First-principles data

| crystal | space group | system | theory | remark | result | measured |
|---|---|---|---|---|---|---|
| Ge₂SSe | R3̄m, #166 | - | DFT-LDA | - | second-order elastic constant C44 77.97 GPa; Poisson's ratio ν_H in the Hill approximation 0.194; longitudinal wave velocity of the polycrystalline aggregate 5.224 km s⁻¹; aggregate shear-wave velocity V_S 3.220 km s⁻¹; Debye temperature Θ_D from the average sound velocity 391.3 K | - |
| anatase-type stannic oxide | I4₁/amd, #141 | biaxial ε_∥ = +1.2%, (001) plane | DFT (PBEsol) | - | conduction-band effective mass 0.22 m₀ | unstrained SnO2 (P42/mnm): electron mass 0.3 m_e (density-of-states) |
| CdSnO2 | P4/mmm | - | RPBE | - | DOS near E_F (about ±0.2 eV) 0.118 states/eV per atom | - |
| In2SbAs | P3m1 | - | RPBE | without LO-TO splitting | ω_max(Γ) 197 cm⁻¹ | - |
| Al₂C₄Mo₃Ti₃ | P3m1, #156 | pressurized to 7.5 GPa | DFT (PBE) | - | DOS near E_F (about ±0.4 eV) 0.410 states/eV per atom | - |
| Hf₂N₇Ta₅ | C2/m, #12 | - | PET-OMAD-S (machine-learned potential) | - | minimum optical phonon frequency ω_min at the Γ point (imaginary modes negative) -127.4 cm⁻¹ | - |
| TaNBr | P3m1 | - | PBE+D3(BJ) | - | DOS near E_F (about ±0.4 eV) 0.424 states/eV per atom | - |
| half-Heusler AsLiMg | - | uniaxial strain ∥ [001]: +1.5% | MS2 | - | calculated band gap 1.61 eV | - |
| Bi₂HfSb₄Sr | P4/mmm, #123 | biaxial ε_∥ = +1%, (001) plane | DFT (PBEsol) | - | average volume per atom 27.3 Å^3/atom | - |
| C₂MoSi | P3m1, #156 | uniaxial strain ∥ [0001]: +3% | DFT (PBEsol) | - | minimum optical phonon frequency ω_min at the Γ point (imaginary modes negative) 152.9 cm⁻¹ | - |
| B₂Fe₃Ni | Fmm2, #42 | biaxial ε_∥ = -1%, (001) plane | DFT-LDA | - | longest Fe–neighbour distance in the first coordination sphere 2.667 angstrom; perpendicular strain ε_⊥ along the (001) normal 1.094 % | - |
| barium hexafluorostannate | P2/m, #10 | - | PET-MAD-S 1.6 (machine-learned potential) | - | ΔH_f -3.01 eV/atom | - |
| GeSi₅ | I4̄m2, #119 | pressurized to 4 GPa | Tersoff (force field) | - | minimum optical phonon frequency ω_min at the Γ point (imaginary modes negative) 166.8 cm⁻¹ | - |
| Hg₂SSe | P4̄m2, #115 | biaxial ε_∥ = -0.5%, (001) plane | PBEsol+D3 | - | minimum optical phonon frequency ω_min at the Γ point (imaginary modes negative) 21.21 cm⁻¹ | - |
| GaInP₂ | P3m1, #156 | biaxial ε_∥ = +2.4%, (0001) plane | DFT (PBEsol) | - | a-axis length 4.081 angstrom; unit cell dimension c 6.523 angstrom; ρ_calc 4.349 g/cm3; mean nearest-neighbour distance 2.428 angstrom; smallest first-neighbour distance of phosphorus 2.364 angstrom; longest P–neighbour distance in the first coordination sphere 2.553 angstrom | - |
| FeIn₃Li₄O₈ | C2/m, #12 | - | PBE+U | - | average volume per atom 10.9 Å^3/atom | - |
| Zn2SSe | R3m | - | Stillinger-Weber (force field) | - | average volume per atom 21.4 Å^3/atom | - |
| Cd₅SeTe₄ | R3m, #160 | - | DFT (PBEsol) | - | a-axis length 4.538 angstrom; unit cell dimension c 55.49 angstrom; ρ_calc 5.798 g/cm3; mean nearest-neighbour distance 2.757 angstrom; smallest first-neighbour distance of tellurium 2.796 angstrom; longest Te–neighbour distance in the first coordination sphere 2.817 angstrom | - |
| K2Au2I3Br3 | Fmm2 | - | SevenNet-0 (machine-learned potential) | without LO-TO splitting | ω_max(Γ) 200 cm⁻¹ | - |
| molybdenum(IV) sulfide | - | nanosheet, under an in-plane biaxial strain of -0.8% | SevenNet-l3i5 (machine-learned potential) | without LO-TO splitting | ω_max(Γ) 472 cm⁻¹ | - |
| AlBiO₂Te | I4mm, #107 | - | r2SCAN meta-GGA | - | conduction-band effective mass 0.29 m₀ | - |
| Na4AgCl5 | Immm | -1% uniaxial strain along [010] | PET-OMat-S (machine-learned potential) | - | total energy per atom referenced to zero strain 0.289 meV per atom; uniaxial stress (+ tensile, − compressive) -0.416 GPa | - |
| Ni₂SiV | Fm3̄m, #225 | - | optB86b-vdW | - | DOS near E_F (about ±0.2 eV) 0.851 states/eV per atom; Fermi velocity averaged over the Fermi surface 2.739 10⁵ m/s | - |
| hafnium dioxide | Pbca, #61 | pressurized to 8 GPa | DFT (PBE) | - | average volume per atom 11.4 Å^3/atom | HfO2 (Pbca) at ambient pressure: volume 11.04 Å³/atom (diffraction) |
| MoN₂Zr | P6̄m2, #187 | biaxial ε_∥ = +1%, (0001) plane | DFT-LDA | - | DOS near E_F (about ±0.2 eV) 0.580 states/eV per atom; Fermi velocity averaged over the Fermi surface 2.804 10⁵ m/s | - |
| rutile titania | - | biaxial ε_∥ = -3%, (001) plane | PET-OMat-S (machine-learned potential) | - | minimum optical phonon frequency ω_min at the Γ point (imaginary modes negative) -81.24 cm⁻¹ | - |
| silver gallate | R3m, #160 | - | DFT-LDA | doubtful | DOS near E_F (about ±0.2 eV) 0.186 states/eV per atom | - |
| BiKTe₂ | R3̄m, #166 | using the TlBiTe₂ cell parameters | HSE06@PBE | - | calculated E_g^dir 1.818 eV | - |
| ScVSi2 | Pmc21 | +1.5% uniaxial strain along [001] | DFT (PBE) | - | calculated band gap 0.00 eV | - |
| 24R-carborundum | - | uniaxial [112̄0] strain of +1.5%, laterally clamped | DFT (PBE) | - | mean nearest-neighbour distance 1.900 angstrom; smallest first-neighbour distance of carbon 1.899 angstrom; longest C–neighbour distance in the first coordination sphere 1.911 angstrom | - |
| YDS | P2₁/m, #11 | - | r2SCAN meta-GGA | - | calculated E_g^dir 6.106 eV | - |
| AuNi₅Zn₆ | Pmmm, #47 | biaxially strained by +3% in the (100) plane, cell otherwise fixed | SevenNet-0 (machine-learned potential) | doubtful: it relaxed to a cell whose proportions differ from the given one's by over 8% | total energy per atom referenced to zero strain 17.77 meV per atom; average in-plane stress (tensile positive) 6.872 GPa | - |